Computed values

Q: What does LDA give for TaW (Cmmm) (remark: doubtful: it includes the strain energy of another functional's geometry)?
A: The formation energy is -0.03 eV/atom.

Q: What does PBE+D3(BJ) give for ordered Mg$_{0.25}$Cd$_{0.75}$O (Pm$\bar{3}$m) (remark: doubtful)?
A: The density of states within about 0.4 eV of the Fermi level is 0.025 states/eV per atom.

Task: estimate the PBE+D3(BJ) result for a sheet of Bi2OS2 (P4/nmm) (1 layer).
Answer: electron affinity 4.06 eV

Q: What does LAK give for a (11$\bar{2}$0)-oriented ordered Mg$_{0.8}$Cd$_{0.2}$Se surface (R3m) (4.3 Å thick layer) (remark: doubtful: it includes the strain energy of another functional's geometry)?
A: The surface energy is 0.45 J/m2.

Q: What does PBE give for neutral Hf on the Ti site (site 2 of 3) in HfTi$_{6}$N$_{7}$ (P$\bar{1}$) (28-atom cell, chemical potentials of the pure elements) (remark: doubtful)?
A: The formation energy is 0.11 eV.

Q: What does HSE06+D3(BJ) give for a (11$\bar{2}$0)-oriented Al$_{3}$PAsSb surface (P3m1) (8.2 Å thick layer)?
A: The calculated band gap is 1.55 eV.

Q: What does PBE give for a (010)-oriented Ta$_{2}$NbN$_{3}$ surface (Amm2) (5.9 Å thick layer) (remark: doubtful: it includes the strain energy of another functional's geometry)?
A: The surface energy is 3.01 J/m2.

Q: What does PBE+D3(BJ) give for Si replacing In in InS (P6$_{3}$/mmc) (1-in-16 replacement) (remark: doubtful)?
A: The net spin moment of the cell is 0.104 μB and the largest spin moment on one atom is 0.008 μB.

Task: estimate the rev-vdW-DF2 result for ordered MoSe$_{0.25}$Te$_{1.75}$ (P3m1).
Answer: lattice constant a 3.505 Å and lattice constant c 27.86 Å

Q: What does r²SCAN give for neutral Pt on the Ti site in ZrTiPt$_{2}$Sn$_{2}$ (R3m) (24-atom cell, chemical potentials of the pure elements)?
A: The formation energy is 3.76 eV.

Task: estimate the HSE06@PBE result for a (110)-oriented chalcopyrite In$_{0.5}$Ga$_{0.5}$P surface (8.0 Å thick layer).
Answer: electron affinity 3.74 eV

Q: What does PBEsol give for a (11$\bar{2}$0)-oriented CdZnSSe surface (P3m1) (6.1 Å thick layer)?
A: The calculated band gap is 1.97 eV.
Experimentally, Cd0.5Zn0.5S0.5Se0.5 (wurtzite, P63mc) has a band gap of 2.43 eV (film, 300 K, optical transmission).